Task: estimate the DFT-r2SCAN result for KB5C (space group P31).
Answer: volume 10.0 Å³ per atom

Task: estimate the DFT-r2SCAN result for Ba7 F12 I2 (space group I4/mmm).
Answer: volume 22.9 Å³ per atom

Task: estimate the DFT-r2SCAN result for Au1 Mo8 Na15 O32 (space group C2/m).
Answer: volume 13.5 Å³ per atom

Q: What does DFT-r2SCAN give for Bi10 Rh9 Zr10 (space group C222)?
A: The volume is 22.4 Å³ per atom.

Task: estimate the DFT-r2SCAN result for H1 I5 Mo3 O1 (space group C2/c).
Answer: volume 31.2 Å³ per atom

Q: What does DFT-r2SCAN give for C5 Sc4 Ta2 (space group C2/m)?
A: The volume is 13.3 Å³ per atom.

Task: estimate the DFT-r2SCAN result for Ba1 O8 Si3 Sr1 (space group P21/c).
Answer: volume 15.0 Å³ per atom

Task: estimate the DFT-r2SCAN result for Br9 Cu2 H4 Li2 Mg2 P1 (space group P1).
Answer: volume 23.7 Å³ per atom

Q: What does DFT-r2SCAN give for Al1 Cu1 Th1 (space group P63/mmc)?
A: The volume is 21.7 Å³ per atom.

Task: estimate the DFT-r2SCAN result for Ni3 O20 Ta7 (space group P-1).
Answer: volume 11.2 Å³ per atom

Q: What does r²SCAN+rVV10 give for Pb7 S24 Tc1 (space group Cm)?
A: The volume is 25.3 Å³ per atom.

Q: What does DFT-r2SCAN give for cubic SrMnO3?
A: The volume is 10.9 Å³ per atom.
As measured, SrMnO3 (P63/mmc) has a volume of 11.64 Å³/atom (diffraction).

Task: estimate the DFT-PBEsol result for O4 Ru1 (space group I-43m).
Answer: volume 19.6 Å³ per atom

Q: What does DFT-HSE06 give for Cu2PtSiSe4 (space group I-42m)?
A: The volume is 21.2 Å³ per atom.

Task: estimate the r²SCAN+rVV10 result for Hg1 Mo2 Te4 (space group P-3m1).
Answer: volume 26.5 Å³ per atom

Q: What does DFT-r2SCAN give for S2 Sc1 Se1 Sm1 (space group Pna21)?
A: The volume is 22.8 Å³ per atom.

Q: What does r²SCAN+rVV10 give for Bi2 O1 Sr4 (space group I4mm)?
A: The volume is 31.3 Å³ per atom.

Task: estimate the DFT-r2SCAN result for Ag1 Pt3 Sn4 (space group P-3m1).
Answer: volume 21.0 Å³ per atom

Q: What does DFT-HSE06 give for Be11 Ca1 Se12 (space group P-31m)?
A: The volume is 15.9 Å³ per atom.

Task: estimate the DFT-r2SCAN result for F6 Sr1 Ti1 (space group Fm-3m).
Answer: volume 19.7 Å³ per atom

Q: What does r²SCAN+rVV10 give for Cs1 La2 Na1 Sb8 Th5 (space group P-3m1)?
A: The volume is 35.3 Å³ per atom.

Q: What does r²SCAN+rVV10 give for Mo12 O47 Se1 Ti1 Zr5 (space group Cm)?
A: The volume is 15.6 Å³ per atom.

Q: What does DFT-r2SCAN give for Ca2 Hf2 N3 (space group R-3m)?
A: The volume is 15.2 Å³ per atom.

Q: What does DFT-r2SCAN give for Hf1 O12 Sn4 Zr3 (space group Pc)?
A: The volume is 14.2 Å³ per atom.

Q: What does DFT-r2SCAN give for Co1 N4 V3 (space group P63/mmc)?
A: The volume is 8.5 Å³ per atom.

Task: estimate the r²SCAN+rVV10 result for HgF2·H2O (space group P4/nmm).
Answer: volume 10.0 Å³ per atom

Q: What does DFT-r2SCAN give for PdSc4Ge3O14 (space group R-3m)?
A: The volume is 10.2 Å³ per atom.

Task: estimate the DFT-r2SCAN result for As4 B1 Ga3 (space group I-42m).
Answer: volume 20.1 Å³ per atom

Task: estimate the DFT-r2SCAN result for Hf8 N1 (space group Pnnm).
Answer: volume 20.3 Å³ per atom

Task: estimate the r²SCAN+rVV10 result for Se5 Te1 (space group C2).
Answer: volume 28.0 Å³ per atom

Task: estimate the DFT-r2SCAN result for PrNi2Sb2 (space group P4/nmm).
Answer: volume 19.9 Å³ per atom

Task: estimate the DFT-r2SCAN result for Ir5 Mo1 Pt3 (space group Imm2).
Answer: volume 14.7 Å³ per atom